First-principles data

| Compound | Space group | Theory | Calculated energy band gap [eV] | experiment |
|---|---|---|---|---|
| Li₂Ca₂O₃ | R-3m | r2SCAN meta-GGA | 4.82 | - |
| Cs₂HgO₂ | I4/mmm | DD-r2SCANH with spin-orbit coupling | 4.82 | - |
| GaP | - | HSE06 hybrid DFT | 2.25 | band gap 2.26 eV (300 K) |
| LaAl₃Ge | P4/mmm | DFT (PBE) | 0.00 | - |
| ThNF | R-3m | HSE06 hybrid DFT | 3.29 | band gap 3.0 eV (approximate experimental value) |
| CuBe₂O₂F | Cmc2₁ | r2SCAN meta-GGA | 1.05 | - |
| ZnBeS₂ | P3m1 | HSE06 hybrid DFT | 4.20 | - |
| Cs3KF4 | Pm-3m | r2SCAN meta-GGA | 5.88 | - |